First-principles data

berlinite-type BPO4 by DFT-LDA => frequency of the lowest Γ-point optical mode (negative values denote imaginary frequencies) 88.77 cm^-1, average high-frequency dielectric constant 2.846, isotropically averaged refractive index n(λ → ∞) 1.687, optical birefringence (extraordinary minus ordinary) 0.018; vs experiment: refractive index 1.642 (quartz type, at 589 nm, mean index); BPO4 (I-4): size of the birefringence 0.0056 (at 589 nm); BPO4 (tetragonal I-4): electronic permittivity 2.7 (single crystal, in the basal plane, 300 K, FTIR reflectivity)
Hf2Ti3CN4 in R3m, no. 160, -3% (0001) biaxial strain by DFT (PBE) => cell volume per atom 10 A^3/atom
Pb2ZrNbO6 in P4/mmm, no. 123 by DFT (PBEsol) => cell volume per atom 14 A^3/atom
GeSi7 in Cm, no. 8, +3.6% (001) biaxial strain by DFT (PBEsol) => energy difference ΔE with respect to the unstrained lattice 28.55 meV/atom, avg. in-plane stress (+ = tension) 5.930 GPa